crystal; symmetry; system; theory; remark; result; lab value
Mg2HgTe3; Imm2; -; r2SCAN+rVV10; -; "mass density 5.17 g/cm3; energy above the lowest-energy combination of other phases 12 meV atom⁻¹; cohesive energy E_c 2.71 eV/atom"; -
CaCu4P2; P21/c; spin-orbit: if heavy; r2SCAN with the coupling to phonons; -; Sommerfeld constant from r2SCAN with any spin-orbit coupling correction included 4.55 mJ/(mol K²); -
delafossite CuFeO2; R-3m; -; HSE06; -; heat of formation -1.28 eV/atom; formation enthalpy = -512.9 kJ/mol, or -1.329 eV/atom (298 K, Kubaschewski's thermochemical tables)
Zr4NiGa; P4/mcc; -; r2SCAN; the magnetic order is undecided; "largest local moment 0.06 μ_B; μ_0M 0.05 T; absolute value of the spin polarization at E_F 16 %; energy gain of the FM state over the most stable alternative spin configuration 1 meV per magnetic atom"; -
Zn2TeS; Cm; -; Boltzmann equation in the hybrid HSE06; -; "HSE06 BTE fraction of phonon thermal conductivity arising from intermode tunneling at 300 K 0.92 %; ratio of largest to smallest principal lattice thermal conductivity at 300 K from the phonon Boltzmann equation at the HSE06 level 1.25; κ_L along the lowest-κ direction at 300 K (HSE06, BTE) 9.17 W/m-K; mean relative phonon linewidth at 300 K (HSE06) 1.7 %; average lattice thermal conductivity at 300 K from the Boltzmann transport equation (HSE06) 10.34 W/m-K"; -
YAuO2; P6_3/mmc; -; HSE06 with spin-orbit coupling; -; "E_inv (HSE06, negative for inverted bands) 3.36 eV; HSE06 band gap including spin–orbit coupling 3.36 eV; HSE06 topologically non-trivial gap 0.00 eV"; -
Tc5Si3; I4/mcm; (001) surface; r2SCAN; -; work function 4.55 eV; -
Ag2CdSiTeSe3(110) slab; Cm; -; r2SCAN; -; surface energy σ 0.34 J m⁻²; -
Sc2BiO(001) slab; P4/nmm; -; r2SCAN; -; surface energy σ 0.53 J m⁻²; -
diamond (C); -; (211) slab; r2SCAN; -; surface energy σ 5.00 J m⁻²; C (diamond, Fd-3m): surface energy = 5 J/m² (freshly cleaved, rounded value)
Sc6Sb5Te; C2/m; -; the bands' velocities (r2SCAN, with PBEsol's spin-orbit correction); -; Drude plasma frequency from r2SCAN, SOC-corrected where applicable 3.07 eV; -
SiSeS; P2_1/c; -; Boltzmann equation in r2SCAN+rVV10; -; "ratio of coherence conductivity κ_c to total lattice thermal conductivity κ_L at 300 K (BTE with the r2SCAN functional) 1.84 %; lattice thermal conductivity anisotropy ratio κ_max/κ_min at 300 K (BTE, r2SCAN) 5.38; lattice contribution to the thermal conductivity along the least conducting axis at 300 K, calculated by solving the BTE with the r²SCAN functional 1.28 W/m-K; r2SCAN BTE mode-averaged phonon linewidth normalized by frequency at 300 K 0.80 %; average lattice thermal conductivity at 300 K (r2SCAN+rVV10) 3.93 W/m-K"; -
Ca3FeRhO6; R-3c; -; r2SCAN; -; frequency of the lowest-lying optic mode at the zone centre 140 1/cm; -
SrGaH5; Pnma; -; HSE06; -; "calculated smallest direct gap 4.74 eV; calculated band gap including spin-orbit coupling 4.60 eV"; -
In2SbAs; P-4m2; -; HSE06; -; calculated band gap E_g 0.14 eV; InAs0.50Sb0.50 (alloy, zinc blende, F-43m): band gap = 0.11 eV (film, 5 K, magneto-infrared transmission)
Sc3IrZn2(12-32) slab; P-3m1; -; r2SCAN; -; work function 3.55 eV; -